First-principles data

crystal	space group	theory	result	measured
tetragonal AgGaS₂	-	LDA	cell parameter a 5.576 angstrom; length of lattice vector c 10.428 angstrom	a = 5.754, c = 10.3 Å (chalcopyrite)
Ti2AlN	P63/mmc	HSE06+D3	cell parameter a 2.919 angstrom; length of lattice vector c 13.360 angstrom	a = 2.989, c = 13.615 Å (powder, XRD)
LaIr₃	R-3m	LDA	cell parameter a 5.312 angstrom; length of lattice vector c 26.225 angstrom	a = 5.32, c = 26.34 Å (rhombohedral PuNi3 type, hexagonal setting, diffraction)
Bi₄GeTe₇	P-3m1	r2SCAN	cell parameter a 4.383 angstrom; length of lattice vector c 25.077 angstrom	a = 4.36, c = 23.92 Å (powder XRD)
rock-salt LuN	-	r²SCAN0	cell parameter a 4.746 angstrom	a = 4.753 Å (NaCl type)
BiO(IO₃)	Pca2₁	rev-vdW-DF2	cell parameter a 5.650 angstrom; lattice parameter b 11.072 angstrom; length of lattice vector c 5.730 angstrom	a = 5.658, b = 11.039, c = 5.748 Å (296 K, diffraction, on the paper's own axes)
Ba₂B₆O₉(OH)₄	P2₁	HSE06	cell parameter a 6.878 angstrom; lattice parameter b 8.720 angstrom; length of lattice vector c 8.518 angstrom; β angle 100.92 °	-
CsYCdSe₃	Cmcm	PBEsol	cell parameter a 4.218 angstrom; lattice parameter b 15.810 angstrom	a = 4.239, b = 15.819, c = 11.064 Å (153 K, diffraction, on the paper's own axes)